{"formula": "monoclinic double perovskite strontium cobalt tungstate", "experimental value": "ordered moment 2.35 μB (powder, for Co, 4 K, neutron diffraction)", "xc": "HSE06 hybrid DFT", "calculated largest energy gap near the Fermi level [eV]": 2.698, "calculated E_LUMO − E_HOMO [eV]": 2.698, "maximum atom-resolved spin moment [μ_B]": 2.704}
{"formula": "Ga3Y2Zn", "sg": "P3m1, No. 156", "xc": "PET-MAD-S 1.6 (machine-learned potential)", "c44 [GPa]": 65.37, "Hill-averaged Poisson ratio": 0.229, "polycrystalline longitudinal elastic wave velocity vl [km/s]": 4.620, "speed of sound (shear waves, polycrystal) [km/s]": 2.740, "θD from the mean sound velocity [K]": 331.8}